First-principles data

In experiments on unstrained MoTe2 (P63/mmc), the smallest direct gap is 1.06 eV (spectroscopic ellipsometry). Calculations on hexagonal MoTe2 (uniaxial ε_[11-20] = +1%, ε⊥ = 0) with HSE yield a calculated smallest direct gap of 1.368 eV.
Calculations on ordered SrBr0.75Cl1.25 (#6) (applied [100]–[010] shear of +3.6%) with DSH yield a calculated smallest direct gap of 8.043 eV.
Calculations on CaSnSe2 (#166) (in the unit cell of SrSnSe2) with HSE yield a calculated smallest direct gap of 1.530 eV.
Calculations on Mg3SSe2 (P3m1) with HSE yield a calculated smallest direct gap of 3.738 eV and a hole mass (harmonic mean over directions) of 0.798 m_e.
With HSE, we obtain for MgLa2ZrO6 (#146) a calculated smallest direct gap of 6.237 eV and a hole mass (harmonic mean over directions) of 1.214 m_e.
With r2SCAN+D3(BJ)-ATM, we obtain for Ba2Sn3O8 (C2/m) a calculated smallest direct gap of 3.421 eV.
In experiments on unstrained MoSe2 (P63/mmc), the smallest direct gap is 1.55 eV (single crystal, 300 K, A exciton transition energy, exciton binding not added, piezoreflectance). With r2SCAN+D3(BJ), we obtain for 3R-MoSe2 (uniaxial [1-100] strain of +1%) a calculated smallest direct gap of 1.522 eV.
Calculations on B4P2AsSb (#160) (P = 12 GPa) with HSE yield a calculated smallest direct gap of 2.685 eV.
Calculations on ordered Ga0.5Al0.5N (#160) with MS2 yield a calculated smallest direct gap of 2.902 eV.
With DFT-LDA, we obtain for Na2PbI4 (#65) a calculated smallest direct gap of 2.860 eV.
Calculations on K2AcLaSe4 (P2/m) (on the lattice of K2AcLaS4) with HSE yield a calculated smallest direct gap of 2.973 eV.
Calculations on ordered Sc0.5Al0.5N (#123) (P = 1.5 GPa) with SCAN yield a calculated smallest direct gap of 1.110 eV.